Calculated properties

| compound | symmetry | case | method | remark | result | experiment |
|---|---|---|---|---|---|---|
| PbB2SnO6 | #148 | - | LAK | - | directional harmonic mean hole mass ⟨1/mh*⟩⁻¹ 1.936 m_e | - |
| GeSe | Pnma | on the lattice of GeS | optB88-vdW | - | directional harmonic mean hole mass ⟨1/mh*⟩⁻¹ 0.265 m_e | - |
| TaC | P63mc | - | GGA-PBE | - | crystal density 11.39 g/cc; mean nearest-neighbor separation 2.088 angstrom; lattice parameter a 3.429 angstrom; cell length c 16.58 angstrom; avg. NN distance at the Ta site (4 neighbors) 2.091 angstrom | TaC (NaCl type, Fm-3m): density 14.5 g/cm³ (X-ray density) |
| HfO2 | #137 | - | rev-vdW-DF2 | - | calculated min. direct gap 4.818 eV | HfO2 (phase not stated): smallest direct gap 5.9 eV |
| Pd3Li3Al2 | #25 | - | r²SCAN | doubtful: it includes the strain energy of another functional's geometry | heat of formation -0.49 eV/atom | - |
| TaGeC2 | #186 | - | MACE-MPA-0 (machine-learned potential) | doubtful: it relaxed to a cell whose proportions differ from the given one's by over 8% | average volume per atom 13.2 A^3/atom | - |
| W | - | - | GGA-PBE | - | elastic tensor component C44 142.9 GPa; VRH Poisson's ratio 0.292; polycrystalline P-wave velocity 5.156 km s⁻¹; transverse elastic wave velocity in the polycrystal 2.795 km s⁻¹; Debye temperature derived from elastic moduli 367.3 K | C44 160.8 GPa (bcc, 298 K), Poisson's ratio 0.28 (wire), longitudinal speed of sound 5320 m/s (bcc), transverse speed of sound 2.89 km/s (polycrystal, 295 K), Debye temperature 310 K (bcc, mean value) |
| Sr2TiSnO6 | #123 | - | GGA-PBE | - | bulk modulus B0 156 GPa | - |
| Nb2Ta3Ru3 | R-3m | - | BLYP | - | average volume per atom 17.7 A^3/atom | - |
| ordered Mg0.5Zn0.5Ga2O4 | #216 | (110) in-plane biaxial strain of +1.2% | SevenNet-l3i5 (machine-learned potential) | - | strain energy per atom 2.897 meV/atom; avg. in-plane stress (+ = tension) 3.557 GPa | - |
| HfRu2MoO8 | #10 | - | GGA-PBEsol | - | DOS within ~0.4 eV of EF 0.716 states/eV per atom | - |
| Cd6SeSTe4 | P3 | +2.4% uniaxial strain along [1-100] | PET-OMAD-S (machine-learned potential) | - | strain energy per atom 2.142 meV/atom; uniaxial stress (tension positive) 0.895 GPa | - |
| rock-salt CsCl | Fm-3m | -2% uniaxial strain along [110] | revPBE+D3 | - | average volume per atom 45.5 A^3/atom | unstrained CsCl (Fm-3m): volume 43.24 Å³/atom (diffraction) |
| CoPt | #166 | external pressure of 4 GPa | GGA-PBEsol | - | average volume per atom 12.8 A^3/atom | CoPt (P4/mmm) at ambient pressure: volume 13.34 Å³/atom (diffraction) |
| TaNb4N5 | P-6m2 | +1.5% biaxial strain in the (0001) plane | PET-OMat-S (machine-learned potential) | - | average volume per atom 11.3 A^3/atom | - |
| CoNiCu | I4mm | +2% biaxial strain in the (100) plane, other dimensions held | PET-OMat-S (machine-learned potential) | - | strain energy per atom 10.85 meV/atom; avg. in-plane stress (+ = tension) 7.432 GPa | - |
| ordered In0.5Al0.5As0.5Sb0.5 | #25 | (001) in-plane biaxial strain of +0.5% | GGA-PBEsol | - | average volume per atom 29.3 A^3/atom | - |
| TlGaPAs | P3m1 | - | PET-OMat-S (machine-learned potential) | - | average volume per atom 26.1 A^3/atom | - |
| VMo3N4 | #164 | - | LDA | - | DOS within ~0.2 eV of EF 0.433 states/eV per atom | - |
| ordered PbS0.5Se0.5 | #38 | - | GGA-PBE | - | directional harmonic mean hole mass ⟨1/mh*⟩⁻¹ 0.237 m_e | - |
| NiAgPt2 | #123 | - | GGA-PBE | - | average volume per atom 15.0 A^3/atom | - |
| TiYAl2O6 | #123 | - | GGA-PBE | - | heat of formation -2.73 eV/atom | - |
| MnCoSb6 | #12 | - | PET-OMat-S (machine-learned potential) | - | min. optical phonon freq. at Γ (imag. as negative) 64.89 1/cm | - |
| ordered TiS1.5Se0.5 | - | 2D sheet | PET-MAD-S 1.6 (machine-learned potential) | - | heat of formation -1.45 eV/atom | - |
| CoPdPAs | #25 | - | r²SCAN | - | DOS within ~0.2 eV of EF 0.459 states/eV per atom | - |
| rock-salt ZrN | Fm-3m | +2% biaxial strain in the (001) plane | GGA-PBE | without LO-TO splitting | maximum zone-center phonon frequency (no LO-TO splitting) 490 1/cm | - |
| BN | #187 | (0001) in-plane biaxial strain of -2.4% | rev-vdW-DF2 | - | average volume per atom 8.4 A^3/atom | unstrained BN (F-43m): volume 5.91 Å³/atom (diffraction) |
| cubic CsPbBr3 | Pm-3m | - | r²SCAN | - | crystal density 4.585 g/cc; mean nearest-neighbor separation 3.218 angstrom; lattice parameter a 5.944 angstrom; avg. NN distance at the Br site (2 neighbors) 2.972 angstrom | a = 5.874 Å (perovskite, high-temperature form); CsPbBr3 (orthorhombic, Pnma): density 4.87 g/cm³ (300 K) |
| Heusler TiNi2Ga | Fm-3m | on the lattice of TiNi2Al | vdW-DF-C09 | - | DOS within ~0.2 eV of EF 0.836 states/eV per atom; ⟨vF⟩ 2.886 10⁵ m/s; maximum local spin moment 0.000 Bohr magnetons | - |
| TiSiO4 | #65 | - | r²SCAN | - | directional harmonic mean hole mass ⟨1/mh*⟩⁻¹ 1.750 m_e | - |
| Ba3WS6 | #225 | external pressure of 1.5 GPa | B3LYP | - | calculated E_gap 1.09 eV | - |
| S | #152 | - | RPBE+D3 | doubtful: it relaxed to a cell whose proportions differ from the given one's by over 8% | average volume per atom 27.1 A^3/atom | S (Fddd): volume 25.76 Å³/atom (298 K, diffraction) |